1. GeSi4 in I-4m2, at 0.5 GPa: MS1 calculated direct band gap 1.060 eV
2. Nb3Rh in P4/mmm: PET-OMAD-S (machine-learned potential) atomic volume 16 Å3/atom [observed: Nb3Rh (Pm-3n): volume 16.73 Å³/atom (diffraction)]
3. BaCaF2 in R-3m, no. 166, +1.6% [11-20] uniaxial strain: CAM-B3LYP strain energy 0.681 meV atom⁻¹, uniaxial stress (tension positive) 0.760 GPa
4. In2Ga5P7 in R3m, no. 160: r²SCAN atomic volume 22 Å3/atom